First-principles data

At the PBE+D3 level, L12 Pd$_3$Pb shows an a of 4.052 Å. As measured, it has a = 4.022 Å (ordered Cu3Au type).

At the CAM-B3LYP level, RbPSe$_6$ [Pca2$_1$] (lattice parameters and atomic positions from r2SCAN+rVV10) shows a calculated E$_{gap}$ of 5.30 eV.

At the HSEsol level, AlB2-type YB$_2$ shows a formation energy of -0.65 eV/atom.

According to mBJ, YVO4 [I41/amd] (on the r2SCAN structure) has a calculated smallest direct gap of 3.74 eV. Measurements on it find a band gap of 3.7 eV (phosphor host, Eu activated).

According to LDA, USi$_3$ [Pm$\bar{3}$m] has an a of 3.966 Å. As measured, it has a = 4.03 Å (cubic, X-ray diffraction).

According to r²SCAN, BaY$_2$ZnO$_5$ [Pnma] has an a of 12.328 Å, a b-axis lattice constant of 5.710 Å and a c-axis length of 7.073 Å. In experiments on it, a = 12.337, b = 5.709, c = 7.07 Å (powder X-ray Rietveld refinement, on the paper's own axes).

According to r²SCAN, wurtzite ZnS [P6$_3$mc] has a high-frequency relative permittivity of 5.38. Measurements on ZnS (phase not stated) find an electronic permittivity of 5.1 (square of refractive index).

According to LDA, tausonite (SrTiO$_3$) has a top Γ-point phonon frequency ν$_{max}$ with the long-range dipole-dipole (LO-TO) correction of 790 cm⁻¹.

At the r2SCAN0 level, RTA (RbTiO(AsO$_4$)) shows an a of 13.189 Å, a b-axis lattice constant of 6.653 Å and a c-axis length of 10.691 Å. As measured, it has a = 13.218, b = 6.65, c = 10.761 Å (10 K, diffraction, on the paper's own axes).

At the r2SCAN+D4 level, A15 V$_3$Si [Pm$\bar{3}$n] shows a c$_{33}$ of 343 GPa, a c$_{44}$ of 81.4 GPa and a c$_{66}$ of 81.4 GPa. In the lab, it shows a C44 of 76.6 GPa (4.2 K).

At the rVV10 level, LaIr$_3$ [R$\bar{3}$m] shows an a of 5.471 Å and a c-axis length of 26.982 Å. When LaIr3 (R-3m) is measured, a = 5.32, c = 26.34 Å (rhombohedral PuNi3 type, hexagonal setting, diffraction).

According to r2SCAN+rVV10, tetragonal Na$_3$SbS$_4$ (remark: without LO-TO splitting) has a highest-frequency Γ mode without LO–TO splitting of 393 cm⁻¹.